| Compound | Symmetry | System | observed | Theory | Remark | Result |
|---|---|---|---|---|---|---|
| Sc₆CoNi₃Zn₂ | I4mm | under biaxial strain of +1.6% in the (001) plane | - | r2SCAN+rVV10 | - | calculated band gap 0.00 eV |
| LaYRu₂Ge₂Si₄ | Amm2 | - | - | r²SCAN | - | length of lattice vector a 6.000 Å; lattice parameter b 5.984 Å; c 10.11 Å; mass density 6.292 g/cm^3; mean NN distance 2.503 Å |
| ordered Hg₀.₅Cd₀.₅Se₀.₂₅Te₀.₇₅ | Fmm2 | - | - | r²SCAN | - | bulk modulus B 43 GPa |
| ordered Sn₀.₁Ge₀.₃Si₀.₆ | I4̄m2 | - | - | GGA-PBEsol | - | lowest zone-center optical phonon frequency (negative if imaginary) 62.25 cm⁻¹ |
| TiSiP₂ | Pm | - | - | PET-OMAD-S (machine-learned potential) | - | atomic volume 14.5 Å³ per atom |
| Fe₅Ru | C2/m | - | - | GGA-PBEsol | - | longitudinal wave speed cL in a polycrystal 6.228 km s⁻¹; vt (polycrystal) 3.344 km s⁻¹; Debye temperature (elastic) 492.4 K |
| Ti₃Ru₄Ir | R3̄m | - | - | PET-MAD-S 1.6 (machine-learned potential) | - | bulk modulus B 198 GPa |
| Ge₃Si₂C | I4̄m2 | P = 10 GPa | - | r²SCAN | - | calculated band gap 0.00 eV |
| In₃Ga₃AlP₇ | R3m | - | - | GGA-PBEsol | - | elastic modulus C13 40.89 GPa; elastic modulus C33 151.6 GPa; elastic modulus C44 35.80 GPa; Poisson's ratio from the Hill-averaged bulk and shear moduli 0.272; calculated Vickers hardness (empirical relation) 6.136 GPa; longitudinal wave speed cL in a polycrystal 5.537 km s⁻¹ |
| MgTlAlSeTe₃ | P1 | - | - | HSE06 | - | atomic volume 32.8 Å³ per atom |
| Y₂ZrC₂N | C2/m | - | - | PET-OMat-S (machine-learned potential) | - | bulk modulus B 157 GPa |
| PbSiO₄ | Cmmm | - | - | PET-OMAD-S (machine-learned potential) | - | atomic volume 10.8 Å³ per atom |
| In5NP3As | Imm2 | -3% uniaxial strain along [100], other dimensions held | - | HSE06 | - | calculated band gap 0.47 eV |
| ScRhZn₂ | I4/mmm | - | - | MS2 | - | atomic volume 15.1 Å³ per atom |
| ordered Si₀.₇₅Ge₀.₂₅C | P4̄3m | - | - | r²SCAN | doubtful: two programs disagree under PBEsol | orientation-averaged phonon thermal conductivity at 300 K for isotopically pure material 294.6 W/m·K |
| wurtzite GaP | P63mc | -0.75% biaxial strain in the (11-20) plane | unstrained GaP (F-43m): volume = 20.24 Å³/atom (diffraction) | LDA | - | atomic volume 19.9 Å³ per atom |